DFT results

Compound & Symmetry & Case & Functional & Remark & Result & measured \\
\hline
rhombohedral PtNiCu$_{2}$ & R-3m & - & LAK & doubtful & density of states within about 0.2 eV of the Fermi level 0.602 states/eV per atom & - \\
TiNb2Mo5 & Cm & - & r2SCAN & - & formation energy -0.10 eV per atom & - \\
InGaSe2 & - & sheet, on the lattice of InGaS2 & GLLB-SC & - & hole mass (harmonic mean over directions) 0.304 m_e & - \\
tetragonal HfTaC$_{2}$ & P4/mmm & on the lattice of TiTaC2 & r2SCAN & - & density of states within about 0.2 eV of the Fermi level 0.234 states/eV per atom; mean Fermi velocity 8.824 10⁵ m/s; shear modulus (Hill average) 277.4 GPa; Young's modulus (Hill average) 683.2 GPa; elastic constant C11 767.9 GPa; elastic constant C12 326.6 GPa & unstrained HfTaC2 (alloy, Fm-3m): Young's modulus = 523.8 GPa \\